DFT results

* BaSnS2 (space group Pm): GLLB-SC directionally averaged hole effective mass (harmonic mean) 0.420 mₑ
* BaSiZn3 (space group R3m): r2SCAN+SOC E_form -0.07 eV per atom
* Rb2Se4Sn2Sr (space group C2/m): PBEsol volume 32.1 Å3/atom
* GeNi2PdPtSi (space group P4mm): r2SCAN+rVV10 electronic density of states near the Fermi level (within about 0.4 eV) 0.197 states/eV per atom
* ordered BCl0.5Br2.5 (space group Pm): r2SCAN+D3(BJ) E_form -0.84 eV per atom
* ClF6Na (space group R-3): LDA (remark: doubtful: it relaxed to a cell whose proportions differ from the given one's by over 8%) lowest optical phonon frequency at Γ (imaginary shown as negative) 54.57 cm^-1
* AgAl6CuTi4 (space group C2/m): SevenNet-l3i5 (machine-learned potential) modulus of rigidity (Hill average) 41.80 GPa, Hill-averaged Young's modulus 111.0 GPa, highest zone-center phonon frequency of the computed cell 332.9 cm^-1, E_mix (ref. Ti2AgAl3 and Ti2CuAl3, both Cmmm) 10.74 meV atom⁻¹, Poisson's ratio (Voigt–Reuss–Hill average) 0.328, v_L (polycrystal) 5.973 km s⁻¹
* AlGaN5Y3 (space group I4mm): PBEsol E_form -1.14 eV per atom
* Bi2Mg4O (space group I4/mmm): PBEsol E_form -0.89 eV per atom
* BInNbTi2 (space group P4/mmm): r2SCAN+SOC computed E_gap 0.00 eV
* Rb2AsCl5 (space group I4mm): PBEsol lowest optical phonon frequency at Γ (imaginary shown as negative) 35.71 cm^-1, mean high-frequency relative permittivity 3.032, n_avg (long-wavelength limit, mean over directions) 1.741, n_e − n_o -0.163
* AgCaSe4SrY (space group P2/m), (001)-plane biaxial strain: +1.6%: r2SCAN volume 26.8 Å3/atom
* Ni4ZnZr (space group F-43m): HSE06 electronic density of states near the Fermi level (within about 0.2 eV) 0.444 states/eV per atom
* FeMnO3 (space group R-3): optPBE-vdW electronic density of states near the Fermi level (within about 0.2 eV) 0.387 states/eV per atom, spin polarization near the Fermi level -99.75 %, maximum spin magnetic moment on a single atom 3.478 μB
* Fr2TlInCl6 (space group Fm-3m): r2SCAN+SOC directionally averaged hole effective mass (harmonic mean) 0.698 mₑ
* cinnabar-type mercury selenide, (11-20)-plane biaxial strain: -1.5%: LDA lowest optical phonon frequency at Γ (imaginary shown as negative) 30.30 cm^-1
* Ag2Ru4TaW (space group C2/m): PBEsol volume 14.7 Å3/atom
* Cs2Hg3Pb2S8 (space group P-1): PBEsol (remark: without LO-TO splitting) top zone-centre optical mode 336 cm^-1
* PtW2 (space group I4/mcm): EAM (force field) volume 15.9 Å3/atom
* Ga2Al3BN2As4 (space group Cm): PBEsol ρ_calc 4.479 g cm⁻³, mean nearest-neighbour (NN) spacing 2.061 Å, length of lattice vector a 19.03 Å, lattice parameter b 3.598 Å, unit-cell parameter c 6.407 Å, lattice parameter β (conventional cell) 109.2 degrees
* CuZnAl4 (space group I41/amd): BEEF-vdW E_form -0.02 eV per atom
* Ba3Mn2O8 (space group R-3m): r2SCAN volume 15.6 Å3/atom; vs observed: volume = 15.53 Å³/atom (295 K, diffraction)
* CaGa2PdPt (space group I-4m2): r2SCAN resistivity ρ at 300 K 22.4 micro-ohm cm
* Al2BLaOs2 (space group P4/mmm): r2SCAN stiffness matrix element C33 250.8 GPa, stiffness matrix element C44 86.00 GPa, Poisson's ratio (Voigt–Reuss–Hill average) 0.218, v_L (polycrystal) 5.624 km s⁻¹, speed of sound (shear waves, polycrystal) 3.376 km s⁻¹, θ_D from the mean sound velocity 433.5 K